- Zr2TaSi2 in P4/mbm: r²SCAN volume 17.6 Å³/atom
- Cu₆MnNbSe₈ in F4̄3m, No. 216: r²SCAN volume 22.4 Å³/atom
- LaAuO₃ in P2₁/c, No. 14: r²SCAN volume 15.1 Å³/atom; vs experiment: LaAuO3 (Pbcm): volume 15.02 Å³/atom (diffraction)
- Ba₂AuBi in Fm3̄m, No. 225: r2SCAN+rVV10 volume 35.5 Å³/atom
- In₄As₃S in I4̄2m, No. 121: r2SCAN+rVV10 volume 28.6 Å³/atom
- NaTa₃N₅ in Cmcm, No. 63: r²SCAN volume 11.8 Å³/atom; vs experiment: volume 11.69 Å³/atom (diffraction)
- CdAlSbSe in I2₁2₁2₁, No. 24: r²SCAN volume 29.0 Å³/atom
- Sc₂AsS in I4₁/amd, No. 141: r²SCAN volume 19.1 Å³/atom
- Dy₄Tl₅ in P6₃/mcm, No. 193: r2SCAN+rVV10 volume 26.6 Å³/atom
- K2BaBi3O9 in P-3m1: r²SCAN volume 15.3 Å³/atom
- La₆Al₁₁NbO₂₈ in C2, No. 5: r²SCAN volume 12.4 Å³/atom
- BaMg3Hg2 in C2/m: r²SCAN volume 27.3 Å³/atom
- HfTa4Re5 in P4/mmm: r²SCAN volume 16.4 Å³/atom
- Na₂HgSnSe₄ in I4̄, No. 82: r²SCAN volume 30.9 Å³/atom
- Th₃IrSe₂ in C2/m, No. 12: r²SCAN volume 27.5 Å³/atom
- K4BeAs2 in R-3m: HSE volume 34.7 Å³/atom; vs experiment: volume 34.33 Å³/atom (diffraction)
- silicon diselenide in P3̄m1, No. 164: HSE06+D3 volume 20.1 Å³/atom; vs experiment: SiSe2 (Ibam): volume 28.28 Å³/atom (diffraction)
- MgCoF₆ in R3̄, No. 148: HSEsol volume 12.7 Å³/atom
- Ba₂AsBr in R3̄m, No. 166: r²SCAN volume 39.0 Å³/atom
- Ag₂FeSnS₄ in I4̄2m, No. 121: r²SCAN volume 22.9 Å³/atom; vs experiment: volume 22.57 Å³/atom (diffraction)
- Sr3Sc2O5Br2 in I4/mmm: HSE06+D3 volume 16.9 Å³/atom
- LiNi₄Zn₈ in I4/mmm, No. 139: r²SCAN volume 13.4 Å³/atom
- Ba₃Pd₄Sb₄ in C2/m, No. 12: r²SCAN volume 27.6 Å³/atom
- ordered Mg₀.₄Cd₀.₂Zn₀.₄S in Cmc2₁, No. 36: r²SCAN volume 21.9 Å³/atom
- Sr₂RuN₂ in I4/mmm, No. 139: r²SCAN volume 19.2 Å³/atom
- Tl₄SiS₄ in P2₁/c, No. 14: HSE volume 29.8 Å³/atom
- B33 ZrAl: r²SCAN volume 19.6 Å³/atom
- ScHfPd₆ in P4/mmm, No. 123: r²SCAN volume 15.7 Å³/atom
- Hf3C2O in C2/m: r²SCAN volume 12.3 Å³/atom
- celestine (strontium sulfate): r2SCAN+rVV10 volume 12.6 Å³/atom; vs experiment: volume 12.79 Å³/atom (diffraction)
- Pd₈In₂As in P4/mmm, No. 123: r²SCAN volume 16.1 Å³/atom
- VMo3 in Fm-3m: r²SCAN volume 15.0 Å³/atom